[r2SCAN] body-centered cubic Na, Bi_Na, site fraction 1/32 (remark: doubtful: the k-mesh, or the interpolation on it, may be too coarse): electronic density of states near the Fermi level (within about 0.4 eV) = 0.468 states/eV per atom
[LDA] Ge2TeSe6 [C2/m]: electronic density of states near the Fermi level (within about 0.4 eV) = 0.244 states/eV per atom
[PBEsol] LaAu2Ge2 [I4/mmm]: electronic density of states near the Fermi level (within about 0.4 eV) = 0.289 states/eV per atom
[r2SCAN+rVV10] Zr3Ti4N7 [R-3m], C substituting for N (site 4 of 4), 14.3% C: electronic density of states near the Fermi level (within about 0.4 eV) = 0.354 states/eV per atom
[optB86b-vdW] Ta3Ir3RuAl [I4/mmm]: electronic density of states near the Fermi level (within about 0.4 eV) = 0.708 states/eV per atom
[PBEsol] Y2Ni3TiGe4 [P-4m2], Mn_Ni (8-fold site), site fraction 1/12: electronic density of states near the Fermi level (within about 0.4 eV) = 0.534 states/eV per atom
[r2SCAN+SOC] V2WMoSi8 [P2/m], Hf_V (site 2 of 2), site fraction 1/4: electronic density of states near the Fermi level (within about 0.4 eV) = 0.285 states/eV per atom
[r2SCAN] Cu2Pt2NiAl5 [Amm2]: electronic density of states near the Fermi level (within about 0.4 eV) = 0.268 states/eV per atom
[PBEsol] PtAu2 [I4/mmm], neutral Va_Pt, supercell of 27 atoms: electronic density of states near the Fermi level (within about 0.4 eV) = 0.513 states/eV per atom
[PBEsol] Sc4Ge2Sb [I-42d]: electronic density of states near the Fermi level (within about 0.4 eV) = 0.736 states/eV per atom
[PBEsol] Sc5Co4Ni [P4/mmm], Fe_Co (site 1 of 2), site fraction 1/16: electronic density of states near the Fermi level (within about 0.4 eV) = 0.587 states/eV per atom, spin polarization near EF = 7.76 %, total spin magnetic moment of the cell = 3.05 Bohr magnetons, largest local spin magnetic moment μ_spin = 0.472 Bohr magnetons
[HSE06] V4GeSiN2 [P-6m2], neutral Va_V (site 2 of 2), supercell of 32 atoms (remark: doubtful: the k-mesh, or the interpolation on it, may be too coarse): electronic density of states near the Fermi level (within about 0.4 eV) = 0.497 states/eV per atom
[HISS] Ta3W13 [Amm2]: electronic density of states near the Fermi level (within about 0.4 eV) = 0.266 states/eV per atom
[r2SCAN+SOC] PdAgSn4 [P4/mmm] (remark: doubtful): electronic density of states near the Fermi level (within about 0.4 eV) = 0.450 states/eV per atom
[HSEsol] Mo2CSi [P-6m2]: electronic density of states near the Fermi level (within about 0.4 eV) = 0.338 states/eV per atom
[PBEsol] Nb4ZnC2P [P-6m2]: electronic density of states near the Fermi level (within about 0.4 eV) = 0.329 states/eV per atom
[HSE06] W2TiVO8 [Imm2], neutral W vacancy (site 1 of 2), 36-atom cell: electronic density of states near the Fermi level (within about 0.4 eV) = 0.094 states/eV per atom, spin polarization near EF = 64.43 %, total spin magnetic moment of the cell = 6.999 Bohr magnetons, largest local spin magnetic moment μ_spin = 1.770 Bohr magnetons
[LDA] HfMoSi4 [P4/mmm], neutral Va_Si (14-fold site), supercell of 24 atoms: electronic density of states near the Fermi level (within about 0.4 eV) = 0.456 states/eV per atom
[PBEsol] CuMnSeTe [Cm], neutral Mn_Cu, supercell of 32 atoms: electronic density of states near the Fermi level (within about 0.4 eV) = 0.499 states/eV per atom, spin polarization near EF = 5.53 %, total spin magnetic moment of the cell = 3.37 Bohr magnetons, largest local spin magnetic moment μ_spin = 3.904 Bohr magnetons
[r2SCAN+SOC] La2Zn5Al3 [C222], Ge_Al (5-fold site), site fraction 1/9: electronic density of states near the Fermi level (within about 0.4 eV) = 0.384 states/eV per atom
[HSE06] AlB2-type CrB2 [P6/mmm]: electronic density of states near the Fermi level (within about 0.4 eV) = 0.175 states/eV per atom, spin polarization near EF = 15.72 %, largest local spin magnetic moment μ_spin = 2.433 Bohr magnetons; vs experiment: ordered moment 0.5 μB (hexagonal C32 (AlB2-type), single crystal, for Cr, neutron scattering)
[r2SCAN] Y6GeP2Se3 [P-1], neutral Se_i, supercell of 36 atoms: electronic density of states near the Fermi level (within about 0.4 eV) = 0.280 states/eV per atom
[PBEsol] Ca2Pd6Ga [C2/m]: electronic density of states near the Fermi level (within about 0.4 eV) = 0.420 states/eV per atom
[LDA] cubic TiAl3, W_Ti, 25% W substitution: electronic density of states near the Fermi level (within about 0.4 eV) = 0.641 states/eV per atom